* Sc2Te3 (space group C2/c), +1% biaxial strain in the (001) plane: PBEsol out-of-plane strain normal to (001) -0.667 %
* FeSe (space group P4/nmm, tetragonal), -1.5% strain applied along the [110] axis: rev-vdW-DF2 (remark: doubtful; without LO-TO splitting) highest-frequency Γ mode without LO–TO splitting 345 1/cm
* Mo7CrN8 (space group P3m1, trigonal), (0001) biaxial strain, ε = +1.2%: BLYP volume 11 Å³/atom
* Sn2Bi2Se5 (space group Cm, monoclinic): AM05 E_form -0.4 eV atom⁻¹
* Cd3Zn3C2Se2 (space group Cmm2), on the lattice of Cd3Zn3C2Te2: LDA average DOS within approximately ±0.2 eV of the Fermi level 0.218 states/eV per atom
* calcite LuBO3 (space group R-3c, rhombohedral), (0001) biaxial strain, ε = +1%: PBE+D3(BJ) average electron effective mass 0.45 m_e
* Al2SeS, nanosheet: MACE-MPA-0 (machine-learned potential) min. optical phonon freq. at Γ (imag. as negative) 70.99 1/cm
* Cd3SeTe2 (space group Imm2, orthorhombic): PBEsol E_form -0.4 eV atom⁻¹
* CaMgBiF (space group P4/nmm): PBEsol volume 22 Å³/atom
* PdNiSi2 (space group P2_1/m, monoclinic), (001) biaxial strain, ε = +0.75%: LDA average DOS within approximately ±0.2 eV of the Fermi level 0.301 states/eV per atom
* Fe2CoNi (space group P4/mmm, tetragonal), at 2.5 GPa: PBEsol volume 11 Å³/atom
* CdBe2N2 (space group P-3m1), on the lattice of MgBe2N2: GW (G₀W₀@LDA) computed minimum direct energy gap 5.378 eV
* MoNbTe4, sheet, on the lattice of MoReTe4: PBE average DOS within approximately ±0.2 eV of the Fermi level 0.786 states/eV per atom
* SnSi4C5 (space group I-4m2, tetragonal), (001) biaxial strain, ε = +1.5%: GFN1-xTB (tight binding) volume 12 Å³/atom
* MgCo6P4 (space group P-6m2): PBEsol density 6.880 g cm⁻³, mean nearest-neighbour distance 2.252 Å, lattice constant a 6.484 Å, unit cell dimension c 3.327 Å, mean first-shell distance at the Co site 2.248 Å [experiment: a = 6.609, c = 3.38 Å (diffraction)]
* alpha-Sn (space group Fd-3m), at 0.5 GPa: PBE (remark: doubtful) H − H(Pm-3m) -64.06 meV/atom
* BN (space group F-43m): MACE-MPA-0 (machine-learned potential) E_form -1.3 eV atom⁻¹ [experiment: formation enthalpy = -266.9 kJ/mol (powder, 298.15 K, fluorine bomb calorimetry)]
* RbInClBr (space group P4mm): PBEsol density 4.421 g cm⁻³, mean nearest-neighbour distance 3.320 Å, lattice constant a 3.893 Å, unit cell dimension c 7.825 Å, mean bond length between the Rb site and its 14 nearest neighbours 3.617 Å
* BaCaZr2O6 (space group Cmmm, orthorhombic): r²SCAN+D3(BJ) E_form -3.6 eV atom⁻¹
* MgHgS2 (space group P-4m2, tetragonal), (001) biaxial strain, ε = -3.6%: PBEsol out-of-plane strain normal to (001) 5.502 %
* trigonal Te (space group P3121): RPBE+D3 bulk modulus 22 GPa [experiment: bulk modulus = 24 GPa]
* Sr2CaF6 (space group Immm): PBEsol min. optical phonon freq. at Γ (imag. as negative) 114.5 1/cm, ε∞ (isotropic average) 2.302
* Mg4Al6O12S (space group I-43m, cubic): SevenNet-l3i5+D3(BJ) (machine-learned potential) polycrystalline shear modulus in the Voigt-Reuss-Hill approximation 39.94 GPa, Hill-averaged Young's modulus 105.5 GPa, elastic modulus C11 136.0 GPa, elastic modulus C12 78.70 GPa, elastic modulus C44 49.89 GPa, ν_VRH 0.320
* TaTi3Si4 (space group Pmmm), +0.8% uniaxial strain along [100]: PBEsol longest Ti–X distance (X = first-shell neighbor) 2.884 Å, strain averaged over the two transverse directions -0.270 %
* InGaAl2N4 (space group P-42m): PET-OMAD-S (machine-learned potential) E_form -0.8 eV atom⁻¹
* Mo2ReS3Se3, nanosheet, +2% in-plane biaxial strain: WC average DOS within approximately ±0.2 eV of the Fermi level 0.407 states/eV per atom
* Cd4S2SeTe (space group Cm): Stillinger-Weber (force field) bulk modulus 54 GPa
* SnSi5C6 (space group P3m1, trigonal), (0001) biaxial strain, ε = -2.4%: PBEsol energy relative to the unstrained structure 22.24 meV/atom, average in-plane stress (σxx + σyy)/2 (tensile > 0) -13.74 GPa
* MnFeNi (space group I4mm, tetragonal), (001) biaxial strain, ε = +1.5%: MEAM (force field) energy relative to the unstrained structure 2.539 meV/atom, average in-plane stress (σxx + σyy)/2 (tensile > 0) 2.218 GPa
* Sn3Si4Ge7 (space group R3m, rhombohedral), (0001) biaxial strain, ε = +1.5%: GFN1-xTB (tight binding) volume 26 Å³/atom
* HfVO4 (space group P-42_1m, tetragonal), spin-paired calculation: PBE (remark: doubtful) average DOS within approximately ±0.4 eV of the Fermi level 0.577 states/eV per atom
* FeCo2 (space group R3m, rhombohedral), (10-10) biaxial strain, ε = +3%: SevenNet-l3i5 (machine-learned potential) volume 12 Å³/atom